Task: estimate the DFT (PBEsol) result for Heusler MnPd₂Sb (uniaxial strain ε = +1.6% along [001]).
Answer: magnetization M 1.06 μB/atom
In the lab, unstrained MnPd2Sb (Fm-3m) shows a saturation moment per atom of 1.1 μB (powder).

Task: estimate the HSEsol result for Fe₃O₄ (No. 216).
Answer: magnetization M 1.29 μB/atom
When Fe3O4 (magnetite) is measured, the saturation moment per atom is 0.586 μB (extrapolated to 0 K).

Q: What does DFT (PBEsol) give for Ba2FeMoSe6 (I4/m) (remark: doubtful)?
A: The magnetization M is 0.18 μB/atom.

Task: estimate the DFT (r2SCAN) result for MgCoIr₃O₈ (No. 186).
Answer: magnetization M 0.15 μB/atom

Task: estimate the MS2 result for ReMoS₃Se (No. 156).
Answer: magnetization M 0.09 μB/atom

Q: What does DFT (r2SCAN) give for NaLiMn4S8 (F-43m)?
A: The magnetization M is 0.98 μB/atom.

Task: estimate the DFT (PBE) result for CuFe (No. 187).
Answer: magnetization M 1.16 μB/atom
As measured, CuFe (alloy, Fm-3m) has a saturation moment per atom of 1.162 μB (0 K, saturation magnetization).

Task: estimate the DFT (PBE) result for KCuVN₂ (No. 115).
Answer: magnetization M 0.18 μB/atom

Q: What does DFT (PBE) give for MgLa₂CrO₆ (No. 148)?
A: The magnetization M is 0.20 μB/atom.

Q: What does DFT (PBE) give for Mo₉Os₄Co₂ (No. 35)?
A: The magnetization M is 0.00 μB/atom.

Task: estimate the DFT (PBE) result for Mn₂As (No. 189).
Answer: magnetization M 1.68 μB/atom

Q: What does PBE+U give for CoNi3O4 (P2/m) (+1.5% uniaxial strain along [100], other dimensions held)?
A: The magnetization M is 0.12 μB/atom.

Q: What does optB86b-vdW give for V₂Pt₂SSe₇ (No. 156)?
A: The magnetization M is 0.21 μB/atom.

Task: estimate the PBE+U result for Li₄SbVO₆ (No. 15).
Answer: magnetization M 0.17 μB/atom

Q: What does DFT (PBE) give for TaNb₂MoCo₈ (No. 115) (remark: doubtful)?
A: The magnetization M is 0.40 μB/atom.

Q: What does PBE+U give for LiFeCO₄ (No. 62)?
A: The magnetization M is 0.00 μB/atom.